DFT results

- YPdNiIn (F-43m): r2SCAN+rVV10 enthalpy of formation -0.61 eV/atom
- ordered PbS₀.₅Se₀.₅(010) (Fmmm), d_slab = 15.0 Å: r2SCAN+rVV10 electron affinity 3.56 eV
- H₂Cu₃O₂F₄ (P2₁/c), N incorporated on the O sublattice (NO), 1/8 substitution: DFT (r2SCAN) (remark: not the ground state) cell spin magnetic moment 11 Bohr magnetons, largest local magnetic moment (spin contribution) 0.762 Bohr magnetons
- Mo3VS6Se2 (Cm), neutral Se vacancy (site 2 of 2), 24-atom cell: DFT (LDA) N(E) within ~0.4 eV of E_F 0.382 states/eV per atom
- SrCu₃ (R-3m), Ag incorporated on the Cu sublattice (AgCu) (site 1 of 2), 16.7% Ag substitution: DFT (r2SCAN) unit cell dimension a 4.294 Å, c-axis length 15.66 Å, mean distance between the dopant and its 6 nearest neighbours 2.516 Å, change in average atomic volume 5.178 %
- Ag₃AsS₄ (Pmn2₁): DFT (r2SCAN) unit cell dimension a 7.826 Å, unit cell dimension b 6.977 Å, c-axis length 6.625 Å [expt.: a = 7.801, b = 6.973, c = 6.567 Å (diffraction, on the paper's own axes)]
- SnGe7 (R3): DFT (LDA) N(E) within ~0.4 eV of E_F 0.247 states/eV per atom
- Cu2AlGaBr8 (C2): GW (G0W0 from HSE06) absorption edge at α = 10 μm⁻¹ 4.853 eV, reflectance R at λ = 589 nm 9.664 %, RI at 589 nm 1.902, k at 589 nm 0.000, RI at 193 nm 2.346, k at 193 nm 0.150
- TiGe, (001) slab, approx. thickness 9 Å, Si instead of the outermost Ti: DFT-PBEsol calculated bandgap energy 0.00 eV
- LaNiCuSi₂(100) (P4/nmm), d_slab = 4.1 Å: optPBE-vdW (remark: doubtful: it includes the strain energy of another functional's geometry) γ_surf 1.42 J/m2
- SrHOI (Pnma), (010) surface, 10.5 Å film: r2SCAN+rVV10 (remark: doubtful: it includes the strain energy of another functional's geometry) γ_surf 0.59 J/m2
- Ag₂HgSiS₄ (I-42m): DFT (r2SCAN) bulk modulus B_0 63 GPa
- YPd₅Si (P4/mmm), Ni incorporated on the Pd sublattice (NiPd) (12-fold site), 1/20 substitution: AM05 (remark: doubtful: it includes the strain energy of another functional's geometry) ΔE_sub 1.05 eV
- Ti2Ga (I4/mmm), Sn substituting for Ga, 1 in 9: hybrid DFT (HSE06) ΔE_sub 0.47 eV
- ZnGeSe (P3m1): DFT-PBEsol cell volume per atom 19.0 Å^3/atom
- LaIr₂GeSi(100) (I4mm), d_slab = 16.5 Å: hybrid DFT (HSE06) N(E) within ~0.2 eV of E_F 0.341 states/eV per atom